Simulation summary

tetragonal MgSnO2 [I4mm] by SevenNet-l3i5+D3(BJ) (machine-learned potential) → formation energy from the elements -1.85 eV per atom
Sc2CS [R3m], on the lattice of Ga2CS by PET-MAD-S 1.6 (machine-learned potential) → lowest optical phonon frequency at Γ (imaginary shown as negative) -96.98 cm-1
WMoO6, freestanding sheet by revTPSS → theoretical min. direct gap 2.211 eV
HInO2 [Pa-3] by DFT-PBEsol → volume per atom 9.4 A^3/atom; vs experiment: HInO2 (Pmn21): volume 9.80 Å³/atom (diffraction)
rhombohedral AlGa3O6 [R3], -0.8% (10-10) biaxial strain by DFT-PBEsol (remark: doubtful) → hole conductivity effective mass (directional harmonic mean) 1.481 mₑ
monoclinic LiZn2O3 [C2/c] by MACE-MPA-0 (machine-learned potential) → polycrystalline shear modulus in the Voigt-Reuss-Hill approximation 52.28 GPa, Hill-averaged Young's modulus 136.7 GPa, ν (Hill average) 0.307, longitudinal wave velocity of the polycrystalline aggregate 5.923 km/s, transverse wave speed c_T in a polycrystalline solid 3.126 km/s, Debye temperature from elastic constants 489.4 K
4H-SnS2 by GW (G₀W₀@PBE) → theoretical band gap E_g 1.92 eV; vs experiment: band gap 2.22 eV (4-layer polytype, optical absorption)
rhombohedral KScO2 [R-3m] by DFT (LDA) (remark: without LO-TO splitting) → highest Γ-point phonon frequency 540 cm-1
3R-MoS2 [R3m], at 4 GPa by PET-MAD-S 1.6+D3(BJ) (machine-learned potential) → lowest optical phonon frequency at Γ (imaginary shown as negative) 274.3 cm-1
TaNbC [P3m1] by PET-OMAD-S (machine-learned potential) → polycrystalline shear modulus in the Voigt-Reuss-Hill approximation 89.58 GPa, Hill-averaged Young's modulus 235.2 GPa, elastic stiffness c11 384.4 GPa, elastic stiffness c12 109.7 GPa, elastic stiffness c13 132.1 GPa, elastic stiffness c33 371.0 GPa
hexagonal WSSe [P-6m2], -0.8% (0001) biaxial strain by GFN1-xTB (tight binding) → lowest optical phonon frequency at Γ (imaginary shown as negative) 16.91 cm-1
Zn2STe [R3m] by DFT-PBE → B_0 53 GPa
rock-salt NbC [Fm-3m], +1.6% biaxial strain in the (001) plane by MEAM (force field) → lowest optical phonon frequency at Γ (imaginary shown as negative) 507.2 cm-1
10H-ZnS [P63mc], biaxially strained by +1.6% in the (10-10) plane, cell otherwise fixed by DFT-PBEsol → average nearest-neighbor distance ⟨d_NN⟩ 2.341 Å, min. Zn–1NN distance 2.340 Å, first-shell Zn bond distance (max.) 2.352 Å
trigonal MgZnTe2 [P3m1], +1.6% (0001) biaxial strain by PBE+D3(BJ) → strain energy per atom 3.199 meV atom⁻¹, avg. in-plane stress (+ = tension) 1.258 GPa
trigonal Hf2S3Te [P3m1] by optB86b-vdW → D(E) averaged from about 0.2 eV below to about 0.2 eV above E_F 0.208 states/eV per atom